First-principles data

compound & space group & system & experiment & method & result \\
\hline
CoPt & Pm-3m & - & CoPt (P4/mmm): ordered moment = 1.7 μB (for Co, on a powder) & DFT (PBEsol) & density of states within about 0.2 eV of the Fermi energy 1.711 states/eV per atom; average Fermi velocity 2.299 10⁵ m/s; spin polarization near E$_F$ -81.75 %; largest single-site spin moment (m$_{max}$) 1.886 Bohr magnetons \\
GaAs & P63/mmc & at 1.5 GPa & - & rev-vdW-DF2 & density of states within about 0.2 eV of the Fermi energy 0.245 states/eV per atom; average Fermi velocity 5.583 10⁵ m/s \\
TaN & P6$_3$/mmc & same cell size and shape as TcN & - & WC & density of states within about 0.2 eV of the Fermi energy 0.238 states/eV per atom; average Fermi velocity 5.179 10⁵ m/s \\
ScIrSi$_3$ & I4mm & same cell size and shape as LaIrSi$_3$ & - & DFT-LDA & density of states within about 0.2 eV of the Fermi energy 0.317 states/eV per atom \\
CuInO$_2$ & P4mm & pressurized to 8 GPa & - & DFT (PBE) & density of states within about 0.2 eV of the Fermi energy 0.278 states/eV per atom \\
TiGeSi & Fdd2 & at 4.5 GPa & - & r2SCAN+rVV10 & density of states within about 0.2 eV of the Fermi energy 0.337 states/eV per atom \\
Ti$_5$C$_2$N$_3$ & I4/mmm & - & - & DFT (PBE) & density of states within about 0.2 eV of the Fermi energy 0.354 states/eV per atom \\
Pd$_2$Ni$_2$GeSi$_3$ & Pm & biaxially strained by -1% in the (001) plane & - & DFT (PBE) & density of states within about 0.2 eV of the Fermi energy 0.349 states/eV per atom; strain energy per atom 2.012 meV/atom; average in-plane stress (tensile positive) -2.174 GPa \\
GeIn & Pm-3m & on the lattice of PdIn & - & r2SCAN meta-GGA & density of states within about 0.2 eV of the Fermi energy 0.428 states/eV per atom; average Fermi velocity 14.61 10⁵ m/s \\
TiS$_2$ & P$\bar{3}$m1 & - & - & WC & density of states within about 0.2 eV of the Fermi energy 0.194 states/eV per atom; average Fermi velocity 3.487 10⁵ m/s \\
LaFe2Si2 & I4/mmm & - & - & DFT (PBE) & density of states within about 0.2 eV of the Fermi energy 0.688 states/eV per atom \\
PtS$_2$ & Pnnm & - & - & LAK & density of states within about 0.2 eV of the Fermi energy 0.281 states/eV per atom \\
TaRu$_3$ & Pm$\bar{3}$m & ε_[110] = +1%, uniaxial & - & DFT-LDA & density of states within about 0.2 eV of the Fermi energy 1.068 states/eV per atom; average Fermi velocity 5.014 10⁵ m/s \\
Ca₂HfRuO₆ & C2/m & lattice parameters set to Sr₂HfRuO₆ values & - & DFT (PBE) & density of states within about 0.2 eV of the Fermi energy 0.347 states/eV per atom; spin polarization near E$_F$ -99.95 %; largest single-site spin moment (m$_{max}$) 1.119 Bohr magnetons \\
L10 TiAl & - & - & - & LDA (VWN) & density of states within about 0.2 eV of the Fermi energy 0.918 states/eV per atom \\
TaNb$_3$C$_2$N$_2$ & Cm & - & - & DFT-LDA & density of states within about 0.2 eV of the Fermi energy 0.426 states/eV per atom \\